Computed values

r2SCAN+rVV10 gives tetragonal gallium aluminum iodide (GaAlI4) in I-4, No. 82 a volume of 41.1 Å³ per atom.

r2SCAN gives hexagonal Pt-Tl-Pb compound Pt3TlPb2 in P6/mmm, No. 191 a volume of 22.9 Å³ per atom.

r2SCAN+rVV10 predicts that Ca2(BF4)F3 in C2/m has a volume of 13.7 Å³ per atom.

vdW-DF3-opt2 predicts that CsIrP in P4/nmm has a volume of 30.6 Å³ per atom.

Experiment gives BaZnF4 (Cmc21) a volume of 14.79 Å³/atom (50 K, diffraction). r2SCAN+rVV10 gives orthorhombic barium zinc fluoride (BaZnF4) in Cmc21, No. 36 a volume of 14.5 Å³ per atom.

PBE gives Gd3Sc3Pd2Ag in P-62m a volume of 24.2 Å³ per atom.

r2SCAN gives rhombohedral Ba-Rh-Ga compound Ba2Rh3Ga in R-3m, No. 166 a volume of 20.5 Å³ per atom.

r2SCAN predicts that orthorhombic Ta3Ge4Si2 in C222, No. 21 has a volume of 15.5 Å³ per atom.

r2SCAN predicts that monoclinic MoSbAs in C2/m, No. 12 has a volume of 19.0 Å³ per atom.

r2SCAN predicts that tetragonal rubidium calcium arsenide (RbCaAs) in P4/nmm, No. 129 has a volume of 35.0 Å³ per atom.

As measured, NaAlF4 (Cmcm) has a volume of 11.84 Å³/atom (diffraction). r2SCAN predicts that monoclinic sodium aluminum fluoride (NaAlF4) in C2/m, No. 12 has a volume of 13.8 Å³ per atom.

HSE06+D3 predicts that cubic MoSCl in F-43m, No. 216 has a volume of 18.1 Å³ per atom.

r2SCAN gives tetragonal platinum silicide (PtSi39) in I-4, No. 82 a volume of 20.1 Å³ per atom.

Experimentally, ThTe (Pm-3m) has a volume of 27.96 Å³/atom (diffraction). r2SCAN gives cubic thorium telluride (ThTe) in Fm-3m, No. 225 a volume of 31.6 Å³ per atom.

r2SCAN+rVV10 predicts that HfAsTe in Immm has a volume of 22.2 Å³ per atom.

r2SCAN+rVV10 gives monoclinic PoOBr2 in P21/m, No. 11 a volume of 27.4 Å³ per atom.